Computed values

| Crystal | Symmetry | Case | expt. | Theory | Remark | Result |
|---|---|---|---|---|---|---|
| Al4AsN3 | Cm, #8 | - | - | WC | - | density of states within about 0.2 eV of the Fermi level 0.051 states/eV per atom |
| Mo4S5SeTe2 | P3m1, #156 | - | - | rev-vdW-DF2 | - | lattice constant a 3.273 Å; lattice constant c 25.67 Å; density 6.126 g/cm³; mean distance to the nearest neighbour 2.482 Å |
| Mg2Zn2TeSe3 | Fmm2, #42 | - | - | mBJ | - | mean electron effective mass 0.22 m_e |
| BiI3 | P-3, #147 | +3.6% biaxial strain in the (0001) plane | unstrained BiI3 (P-3): volume = 41.94 Å³/atom (diffraction) | PET-OMAD-S+D3(BJ) (machine-learned potential) | - | volume 43 Å³/atom |
| Ta2Mo3Co3 | Amm2, #38 | at 6 GPa | - | PBE | - | volume 14 Å³/atom |
| rutile-type CoF2 | - | -3.6% biaxial strain in the (001) plane | - | PBE+U | - | calculated band gap 3.8 eV |
| MnFe2Ge | Fm-3m, #225 | - | - | PBE | not the ground state | formation energy -0.1 eV/atom |
| Sr3In | Fm-3m, #225 | - | - | PW91 | - | volume 39 Å³/atom |
| Mo2SeTe3 | - | atomically thin sheet | - | optB86b-vdW | - | density of states within about 0.2 eV of the Fermi level 0.327 states/eV per atom |
| RuCoSi2 | P2_1, #4 | - | - | MACE-MPA-0 (machine-learned potential) | - | bulk modulus 217 GPa |
| ScInCd2Al2O8 | Pm, #6 | at 12 GPa | - | r2SCAN | - | volume 11 Å³/atom |
| ZrSn4S8Se2 | P3m1, #156 | +1.5% biaxial strain in the (0001) plane, other dimensions held | - | HSE06@PBE | - | calculated band gap 1.5 eV |